First-principles data

GeLiO5Ta (C2/c), uniaxial strain ∥ [010]: +1.2% / PET-OMat-S (machine-learned potential) / atomic volume: 13.0 Å³ per atom; vs expt.: unstrained GeLiO5Ta (C2/c): volume = 12.53 Å³/atom (293 K, diffraction)
Sc2In3Al3N8 (Cmm2), +0.75% shear strain between [100] and [001] / HSE06 / calculated lowest direct band-gap energy E_dir: 2.627 eV
MgZnO2 (R-3m), R-3m order with 12% unlike pairs / MACE-MPA-0+D3(BJ) (machine-learned potential) / atomic volume: 9.7 Å³ per atom
ordered Ta0.5Nb0.5C (P4/mmm), -0.75% equibiaxial strain in (110) / PBEsol / lattice parameter a: 3.134 angstrom / c lattice constant: 4.409 angstrom / density: 11.42 g/cm^3 / mean NN distance: 2.204 angstrom / shortest C–neighbor distance in the first coordination shell: 2.204 angstrom / first-shell C bond distance (max.): 2.227 angstrom
ordered HTa0.5Nb0.5O3 (R32) / LDA / atomic volume: 8.7 Å³ per atom
ordered Ga0.5Al0.5N (P3m1) / PBEsol (remark: without LO-TO splitting) / ω_max(Γ): 699 cm⁻¹
AlB2Sb3 (Cmc2_1), 16 GPa / revTPSS / electronic density of states near the Fermi level (within about 0.4 eV): 0.115 states/eV per atom
CrGaO3 (R32), +0.75% equibiaxial strain in (0001) / PBEsol / net spin moment: 0.00 Bohr magnetons per atom
Ge2NiPd (Pmn2_1) / MACE-MPA-0 (machine-learned potential) (remark: without LO-TO splitting) / ω_max(Γ): 240 cm⁻¹
ordered W0.5Mo0.5SSe (P-6m2), -3.6% equibiaxial strain in (0001) / rev-vdW-DF2 / atomic volume: 18.2 Å³ per atom
AgCr2K3O8 (P-3m1), lattice parameters set to K3NaCr2O8 values / PBEsol / calculated band gap: 2.12 eV
PbSSeZn (P6_3mc) / HSE06@PBE / calculated lowest direct band-gap energy E_dir: 1.933 eV
WGe2 (I4/mmm) / PET-OMAD-S (machine-learned potential) (remark: without LO-TO splitting) / ω_max(Γ): 259 cm⁻¹
C2Cd2Co3Ni3 (P4mm) / MACE-MPA-0 (machine-learned potential) / formation energy from the elements: 0.09 eV/atom
Ga5InN6 (Cm), -1% equibiaxial strain in (001) / SevenNet-0 (machine-learned potential) / E_strain: 2.188 meV atom⁻¹ / average of the two in-plane principal stresses (tension taken as positive): -2.856 GPa
ordered Sn0.125Ge0.875 (Pmm2), +1.6% (001) biaxial strain, out-of-plane dimension fixed / PET-OMat-S (machine-learned potential) / E_strain: 4.986 meV atom⁻¹ / average of the two in-plane principal stresses (tension taken as positive): 1.920 GPa
ordered Ba0.5Sr0.5NbO3 (P4/mmm), -0.75% equibiaxial strain in (001) / PBEsol / atomic volume: 13.2 Å³ per atom
Ni (nickel) / PBE / net spin moment: 0.65 Bohr magnetons per atom; vs expt.: saturation moment per atom = 0.61 μB (fcc)
CoMnNiPt (Pmmm), -2.25% equibiaxial strain in (100) / PBEsol / atomic volume: 11.7 Å³ per atom
Ba2MnFeO6 (P4/mmm), +1% biaxial strain in the (001) plane / r2SCAN / electronic density of states near the Fermi level (within about 0.2 eV): 0.110 states/eV per atom / spin polarization near the Fermi level: 77.55 % / highest spin magnetic moment among all atomic sites: 3.136 μB
ordered K0.5Na0.5HS (Pm), -1.5% (001) biaxial strain, out-of-plane dimension fixed / PBE / softest optical mode frequency at q = 0 (negative if unstable): 51.92 cm⁻¹ / average ε∞: 3.012 / directionally averaged long-wavelength refractive index: 1.736
HfSe8Sn3 (P-3m1), -3.6% equibiaxial strain in (0001) / PBE+D3(BJ) / atomic volume: 24.3 Å³ per atom
CuZr2 (I4/mcm) / PBEsol / atomic volume: 18.4 Å³ per atom; vs expt.: CuZr2 (I4/mmm): volume = 19.33 Å³/atom (diffraction)
Cr3Si-type HgZr3 / r2SCAN / electronic density of states near the Fermi level (within about 0.2 eV): 0.656 states/eV per atom